Simulation summary

PET-MAD-S 1.6 (machine-learned potential) gives ordered Ta0.25Nb0.75N (Cmmm) (remark: without LO-TO splitting) a highest zone-center phonon frequency of 514 cm⁻¹. MACE-MPA-0 (machine-learned potential) gives CaMg4Mn (P-6m2) (remark: without LO-TO splitting) a highest zone-center phonon frequency of 337 cm⁻¹. MACE-MPA-0 (machine-learned potential) predicts that Cd2CrMoO8 (I-4m2) (remark: without LO-TO splitting) has a highest zone-center phonon frequency of 908 cm⁻¹. PET-OMat-S (machine-learned potential) predicts that Pb3Zn2S3Se2 (R3m) (remark: without LO-TO splitting) has a highest zone-center phonon frequency of 260 cm⁻¹. PET-OMat-S (machine-learned potential) predicts that ReMnAl2Si2 (P-4m2) (remark: not the ground state; without LO-TO splitting) has a highest zone-center phonon frequency of 444 cm⁻¹. DFT (r2SCAN) predicts that InCuSc2O4 (P-6m2) (remark: without LO-TO splitting) has a highest zone-center phonon frequency of 717 cm⁻¹. EAM (force field) predicts that WPt (P4/mmm) (remark: without LO-TO splitting) has a highest zone-center phonon frequency of 148 cm⁻¹. MACE-MPA-0+D3(BJ) (machine-learned potential) gives InGa7Se8 (P3m1) (remark: without LO-TO splitting) a highest zone-center phonon frequency of 290 cm⁻¹. DFT (PBE) predicts that KInBr2 (P-3m1) (remark: without LO-TO splitting) has a highest zone-center phonon frequency of 122 cm⁻¹. PET-OMat-S (machine-learned potential) gives CoPd2Ni (P3m1) (remark: without LO-TO splitting) a highest zone-center phonon frequency of 281 cm⁻¹. vdW-DF-C09 gives ordered Al0.25In0.75As (P-43m) (remark: without LO-TO splitting) a highest zone-center phonon frequency of 329 cm⁻¹. SevenNet-0+D3(BJ) (machine-learned potential) predicts that Ba2LaNbO6 (C2/m) (remark: without LO-TO splitting) has a highest zone-center phonon frequency of 735 cm⁻¹. MACE-MPA-0+D3(BJ) (machine-learned potential) predicts that Ge2S3Se (P3m1) (remark: without LO-TO splitting) has a highest zone-center phonon frequency of 336 cm⁻¹. Tersoff (force field) predicts that ordered Si0.5Ge0.5 (P-3m1) (remark: without LO-TO splitting) has a highest zone-center phonon frequency of 507 cm⁻¹. In experiments on Si0.5Ge0.5 (diamond-type random alloy, Fd-3m), the highest zone-centre phonon is 490 cm⁻¹ (film, 300 K, Raman scattering). DFT (PBEsol) predicts that SnGeSi4 (Imm2) (remark: without LO-TO splitting) has a highest zone-center phonon frequency of 457 cm⁻¹. SevenNet-l3i5 (machine-learned potential) predicts that body-centered tetragonal zinc oxide (remark: without LO-TO splitting) has a highest zone-center phonon frequency of 542 cm⁻¹. When ZnO (P63mc) is measured, the highest zone-centre phonon is 552 cm⁻¹ (the silent B1 mode, at 10 K, by inelastic neutron scattering, on a single crystal).